Computed values

tantalum(V) oxide (Ta2O5) (Pmmn) was studied in WC, where its theoretical minimum direct band gap equals 2.657 eV. In the lab, Ta2O5 (Amm2) shows a band gap of 4.0 eV (powder, diffuse reflectance). titania-II (Pbcn) (+1.6% uniaxial strain along [001], other dimensions held) was studied in WC, where its theoretical minimum direct band gap equals 2.581 eV. In experiments on unstrained TiO2 (anatase, I41/amd), the smallest direct gap is 3.5 eV. Within B3LYP, Na2WO4 (Cmcm) is found to have a theoretical minimum direct band gap of 6.464 eV. Within HSE06@PBE, Ge5Si3 (Pmm2) (+1.5% uniaxial strain along [100], other dimensions held) is found to have a theoretical minimum direct band gap of 1.037 eV. Zr2SnGeO8 (Cmm2) was studied in DFT-HSE06, where its theoretical minimum direct band gap equals 4.276 eV. Within HSE06@PBE, wurtzite-derived zinc silicon nitride (+1% uniaxial strain along [100]) is found to have a theoretical minimum direct band gap of 5.209 eV. Within TASK, BaCaTi2O6 (Imm2) is found to have a theoretical minimum direct band gap of 3.255 eV. SiGe (P3m1) (+1.5% biaxial strain in the (11-20) plane) was studied in DFT-PBEsol, where its theoretical minimum direct band gap equals 0.617 eV. Within PW91, AlGaN2 (P3m1) (+0.5% biaxial strain in the (0001) plane) is found to have a theoretical minimum direct band gap of 2.860 eV. Within GW (G0W0 from LDA), ScCuS2 (P3m1) (at 1.5 GPa) is found to have a theoretical minimum direct band gap of 2.661 eV. Experiment gives ScCuS2 (P3m1) at ambient pressure a smallest direct gap of 2.3 eV (optical absorption). Within HSE06@PBE, Al2LuYO6 (I-42m) is found to have a theoretical minimum direct band gap of 5.654 eV. Within DFT-PBEsol, Ba3SnTi2O9 (Cmm2) is found to have a theoretical minimum direct band gap of 2.473 eV. AlNbO4 (I-4m2) (on the lattice of ScNbO4) was studied in revTPSS, where its theoretical minimum direct band gap equals 1.775 eV. SnKSb (P63mc) was studied in GW (G0W0 from PBE), where its theoretical minimum direct band gap equals 0.463 eV. Within HSE06@PBE, Li6PAs (P-6m2) (+4.5% biaxial strain in the (10-10) plane, other dimensions held) is found to have a theoretical minimum direct band gap of 2.137 eV. SnSi7C8 (Cm) was studied in DFT-PBE, where its theoretical minimum direct band gap equals 1.682 eV. A two-dimensional structure of tungsten dioxide (WO2) was studied in HSEsol, where its theoretical minimum direct band gap equals 2.714 eV. Zr2TiHfO8 (I-42m) (+1.5% biaxial strain in the (001) plane) was studied in DFT-PBEsol, where its theoretical minimum direct band gap equals 3.502 eV. Within GLLB-SC, AgCd2AlS4 (Pmn21) (+2% biaxial strain in the (001) plane) is found to have a theoretical minimum direct band gap of 3.045 eV. Within DFT-HSE06, tetragonal zirconium oxide (+3.6% uniaxial strain along [110]) is found to have a theoretical minimum direct band gap of 5.481 eV. When ZrO2 (tetragonal, P42/nmc) is measured, the smallest direct gap is 5.87 eV (film, nanostructure, 5 nm layers in Al2O3 nanolaminate, Al2O3 absorption subtracted, optical transmission and reflection). Within SCAN, W2SSe3 (C2/m) is found to have a theoretical minimum direct band gap of 1.509 eV. ZnHgTe2 (P-4m2) was studied in r²SCAN+D3(BJ), where its theoretical minimum direct band gap equals 0.651 eV. Within PBE0@PBE, orthorhombic lead dichloride is found to have a theoretical minimum direct band gap of 5.714 eV. Experiment gives PbCl2 (Pnma) a band gap of 4.86 eV (probably a direct gap, at an unstated temperature, from optical spectra, on microcrystals embedded in NaCl). A two-dimensional structure of bismuth (Bi) was studied in HSE06@PBE, where its theoretical minimum direct band gap equals 1.025 eV.